- NaCl-type BaS: HSE06+D3 energy of formation -2.4 eV per atom [measured: formation enthalpy = -460 kJ/mol (298 K)]
- C40 NbSi₂: r2SCAN net moment 0.0 μB per atom
- CsCl-type ScAg: revTPSS volume 20 Å³ per atom [measured: volume = 19.86 Å³/atom (diffraction)]
- wurtzite InN (space group P63mc): vdW-DF-cx (remark: without LO-TO splitting) top optical phonon 558 cm⁻¹ [measured: InN (F-43m): highest zone-centre phonon = 457 cm⁻¹ (film, Raman scattering)]